{"compound": "antifluorite Be2B", "space_group": "Fm-3m", "system": "(111) surface, 15.8 Å film", "method": "r2SCAN+D3(BJ)", "work function φ [eV]": 4.12}
{"compound": "Ge1 Si1 Sn1", "space_group": "Cm, no. 8", "system": "(010) facet, H-capped slab of thickness 8.4 Å", "method": "PBE", "valence band maximum below the vacuum level [eV]": 4.64}
{"compound": "Al1 In1 S3", "space_group": "P6₃/mmc, no. 194", "system": "point defect Va_In×, 30 atoms/cell", "method": "PBE", "remark": "doubtful: the moment doesn't fit the electron count, so bands are partly filled on this k-mesh", "total magnetization of the cell [Bohr magnetons]": 1.358, "maximum local spin moment [Bohr magnetons]": 0.179}
{"compound": "alpha-GeSe", "space_group": "Pnma", "system": "sheet, 3 layers", "method": "optB88-vdW", "valence band maximum below the vacuum level [eV]": 5.03, "measured": "GeSe (orthorhombic layered, Pnma): ionisation energy 5.48 eV (XPS)"}
{"compound": "Mo1 S1 Se1", "space_group": "P-6m2, no. 187", "system": "point defect Va_Mo× (next to 6 S), 24 atoms/cell", "method": "LDA", "remark": "doubtful: the moment doesn't fit the electron count, so bands are partly filled on this k-mesh", "total magnetization of the cell [Bohr magnetons]": 1.825, "maximum local spin moment [Bohr magnetons]": 0.254}
{"compound": "Hf1 O8 Ti2 V1", "space_group": "Cmmm, no. 65", "system": "point defect Va_O× (next to 1 Hf and 2 Ti), 24 atoms/cell", "method": "LDA", "total magnetization of the cell [Bohr magnetons]": 3.913, "maximum local spin moment [Bohr magnetons]": 1.384}
{"compound": "hexagonal trisodium phosphide", "system": "point defect Si_P, 1/6 substitution", "method": "RPBE", "total magnetization of the cell [Bohr magnetons]": 1, "maximum local spin moment [Bohr magnetons]": 0.164}
{"compound": "Al1 Tc2", "space_group": "I4/mmm, no. 139", "system": "point defect Va_Al×, 27 atoms/cell", "method": "PBEsol", "density of electronic states g(E) within roughly 0.4 eV on either side of the Fermi level [states/eV per atom]": 0.526}